First-principles data

Compound  Symmetry  Theory  Result  measured
CaCuZn  Pnma  r²SCAN  bulk modulus K 57 GPa  -
LiTi₂O₄  P2/m, monoclinic  r²SCAN+U  solar absorptance at zero transmittance 84 %; VLT (10 nm film) 94 %; bandwidth of hyperbolic dispersion 0.00 eV; avg. Im ε_inter for λ from 800 to 2500 nm 4.8  -
Fr2HgPoS  P21/m  r²SCAN+rVV10  nearest-neighbour Hg–S distance 2.42 Å; nearest-neighbour Hg–Po distance 2.91 Å; nearest-neighbour Fr–S distance 3.40 Å  -
Rb₂NaAmI₆  R-3m, rhombohedral  r²SCAN+rVV10 shifted to the HSE06 gap  n⊥c (λ = 589 nm) 1.69; refractive index along the c axis at 589 nm 2.36  -
rucklidgeite (PbBi2Te4)  R-3m  r²SCAN+rVV10  ⟨q_Bader⟩(Pb) 0.73 e; ⟨q_Bader⟩(Bi) 0.77 e; ⟨q_Bader⟩(Te) -0.57 e  -
RbLiReBr₆  P-31c, trigonal  r²SCAN+rVV10  magnitude of ms(Re) with SOC 1.92 Bohr magnetons  -
C₁₈H₂₀Ag₂N₈  P-1, triclinic  r²SCAN+rVV10  cell volume per atom 10 A^3/atom  volume = 10.81 Å³/atom (273 K, diffraction)
CsBeVTe3  P21/m  r²SCAN+rVV10  electron m* at 9° relative to [101] 3.0 m₀; electron effective mass me* along the b direction 3.1 m₀; electron m* at 11° relative to [10−1] 6.6 m₀  -